Calculated properties

* Cu$_{2}$CdSiSe$_{2}$Te$_{2}$ (space group P1): vdW-DF3-opt2 theoretical E$_{g}$ 0.28 eV
* Mg$_{6}$CdZnO$_{8}$ (space group C2/m), neutral missing O atom (site 3 of 4), 32-atom supercell, referenced to the pure elements: HSE06 ΔE$_{f}$ 4.47 eV
* SrPtPdO6 (space group P312), (11-20) surface, 5.2 Å film: r2SCAN+rVV10 valence band maximum below the vacuum level 6.57 eV
* Pt$_{5}$B$_{2}$ (space group C2/c), (110)-oriented surface, slab thickness = 9.0 Å: PBEsol work function φ 5.23 eV
* chalcopyrite silver gallium sulfide (space group I-42d): HSE06 theoretical largest energy gap near the Fermi level 2.279 eV, theoretical ε(lowest unoccupied) − ε(highest occupied) 2.279 eV [observed: band gap 2.64 eV (optical absorption edge)]
* HfNb$_{2}$TiO$_{8}$ (space group C2), neutral missing O atom (next to 2 Nb and 1 Ti), 36-atom supercell, referenced to the pure elements: PBEsol (remark: doubtful) ΔE$_{f}$ 4.25 eV
* MgCd$_{2}$Sc$_{3}$Ta$_{3}$ (space group Fmm2): PET-OMat-S (machine-learned potential) isotropic shear modulus μ (Hill approximation) 30.01 GPa, Young's modulus (Voigt–Reuss–Hill average) 80.16 GPa, maximum zone-centre phonon frequency ω$_{max}$ of the modelled cell 251.9 cm⁻¹, ΔE$_{mix}$ vs. I4mm MgScTa and I4mm CdScTa -13.71 meV per atom, ν$_{VRH}$ 0.336, polycrystalline longitudinal sound velocity 3.813 km s⁻¹
* La$_{2}$CoCuO$_{6}$ (space group R-3), (11-20)-oriented surface, slab thickness = 8.2 Å: r2SCAN+rVV10 (remark: doubtful: it includes the strain energy of another functional's geometry) surface energy γ 1.24 J/m^2
* Nb11W (space group Immm), (001) surface, 4.9 Å film: r²SCAN electronic density of states near the Fermi level (within about 0.2 eV) 0.769 states/eV per atom
* Cs$_{2}$MgCl$_{4}$ (space group I4/mmm), (100)-oriented surface, slab thickness = 12.6 Å: r²SCAN valence band maximum below the vacuum level 5.95 eV
* Heusler ScPd$_{2}$In, (110)-oriented surface, slab thickness = 6.9 Å: PBEsol work function φ 4.20 eV
* Co$_{3}$Ni$_{2}$ (space group R-3m), (10-11)-oriented surface, slab thickness = 4.2 Å: PBEsol mean nearest-neighbour (NN) spacing 2.339 angstrom, z$_{max}$ − z$_{min}$ of the slab's atomic positions 3.457 angstrom, shortest interatomic distance d$_{min}$ 2.331 angstrom